Calculated properties

compound, space group, theory, remark, result, experiment
AlLa, Cmcm, PBE0, -, formation energy -0.52 eV per atom, -
NdScO3, Pnma, vdW-DF3-opt2, -, isotropic shear modulus 85.6 GPa; isotropic Young's modulus 220 GPa; isotropic Poisson's ratio 0.284; elastic constant C11 279 GPa; elastic constant C12 112 GPa; elastic constant C13 129 GPa, -
Au3Tm, Pmmn, GGA-PBEsol, -, formation energy -0.75 eV per atom, -
rock-salt chromium(III) nitride, -, revPBE, without LO-TO splitting, highest zone-center phonon frequency 510 cm⁻¹, "CrN (Fm-3m): highest zone-centre phonon = 403 cm⁻¹ (film, 300 K, far-infrared ellipsometry)"